Calculated properties

CaPdPtGe2 (space group I-4m2), (100) surface, 8.6 Å film
functional: HSE12s+SOC
calculated bandgap: 0.0 eV

AgBr3 (space group R-3m), (10-10) surface plane, 12.1 Å film
functional: r2SCAN meta-GGA
calculated bandgap: 0.3 eV

NiBi2O6 (space group P42/mnm), (001) surface, 9.8 Å film
functional: DFT-LDA
calculated bandgap: 0.0 eV

TiPt2Zn2 (space group C2/m)
functional: HSE06 hybrid DFT
calculated bandgap: 0.0 eV

CuAl2Se4 (space group I-42m)
functional: HSE06 hybrid DFT
calculated bandgap: 0.0 eV

Ag6TeO6 (space group R-3), (11-20) surface plane, 5.1 Å film
functional: HSE06 hybrid DFT
calculated bandgap: 1.0 eV

Fe2NiB (space group Pnma), (100) surface, 7.9 Å film
functional: TASK
calculated bandgap: 0.0 eV

ScAu8Ag2 (space group C2/m)
functional: HSE06 hybrid DFT
calculated bandgap: 0.0 eV

Sr4O3F2 (space group C2/m)
functional: HSE06 hybrid DFT
calculated bandgap: 4.7 eV

PuOBr (space group P4/nmm), (100) surface plane, 6.1 Å film
functional: r2SCAN meta-GGA
remark: doubtful
calculated bandgap: 0.0 eV

Pt2Ni3Al5 (space group P2/m)
functional: HSE06 hybrid DFT
calculated bandgap: 0.0 eV

ordered Hf0.25Zr0.5Ti0.25N (space group P-6m2), (11-20) surface plane, 7.7 Å film
functional: HISS
calculated bandgap: 0.0 eV

ScBiO3 (space group P21/c), (001) surface plane, 15.0 Å film
functional: HISS
calculated bandgap: 4.6 eV

NiCu3 (space group P-6m2), (11-20) surface, 3.7 Å film
functional: PBEsol+SOC
calculated bandgap: 0.0 eV
observed: bulk Cu0.75Ni0.25 (alloy, Fm-3m): band gap = 0 eV (metallic, no gap)

CaLaSe2 (space group I41/amd), (001) surface plane, 8.9 Å film
functional: DFT (PBEsol)
calculated bandgap: 0.0 eV

FrLuS2 (space group P63/mmc), (11-20) surface plane, 7.9 Å film
functional: r2SCAN meta-GGA
calculated bandgap: 2.8 eV

Nb2RhAl3 (space group P63/mmc)
functional: HSE12
calculated bandgap: 0.0 eV

Co3Ni2Ag (space group P-6m2)
functional: HISS
calculated bandgap: 0.0 eV

GeTe (space group R-3m)
functional: DFT-LDA
calculated bandgap: 0.0 eV
observed: GeTe (R3m): optical gap = 0.8 eV (crystalline, approximate absorption edge, probably Burstein-shifted above the true gap)

Ag2HgSiSe3Te (space group Cm), (010) surface plane, 4.2 Å film
functional: vdW-DF2
calculated bandgap: 1.4 eV

ordered Bi2S0.5Te0.5Se2 (space group Cm)
functional: TASK
calculated bandgap: 1.2 eV

ZrCu2Zn (space group Fm-3m), (110) surface, 8.7 Å film
functional: r2SCAN meta-GGA
calculated bandgap: 0.0 eV

CaYPd4Al2 (space group P-6m2)
functional: HSE06 hybrid DFT
calculated bandgap: 0.0 eV

SrInAlTe4, (100)-oriented film, about 12 Å thick (on the ordered crystal's own axes)
functional: HISS
calculated bandgap: 2.1 eV

SrNiRuGe2 (space group F222)
functional: HSEsol
calculated bandgap: 0.0 eV

CeCoC2 (space group Cc), (010) surface plane, 7.8 Å film
functional: HSE06 hybrid DFT
calculated bandgap: 0.0 eV

MgGdAg (space group P-62m), (10-10) surface, 6.6 Å film
functional: HSE06 hybrid DFT
remark: not the ground state
calculated bandgap: 0.0 eV

BaHfP2 (space group R-3m), (11-20) surface, 3.9 Å film
functional: HSE12
calculated bandgap: 2.0 eV

CaAuAl (space group P4/nmm)
functional: HSE06 hybrid DFT
calculated bandgap: 0.0 eV

ordered HfS0.5Se1.5 (space group Pmn21), 2D form, 2 layers
functional: HISS
calculated bandgap: 1.6 eV
observed: bulk HfS0.5Se1.5 (alloy, P-3m1): band gap = 1.35 eV (300 K, optical absorption edge)

Nb3CrAl2C2 (space group P3m1), (11-20) surface plane, 6.1 Å film
functional: HSE06 hybrid DFT
calculated bandgap: 0.0 eV

Sr2ScBiO6 (space group R-3), (11-20) surface, 8.7 Å film
functional: HSE06 hybrid DFT
calculated bandgap: 2.8 eV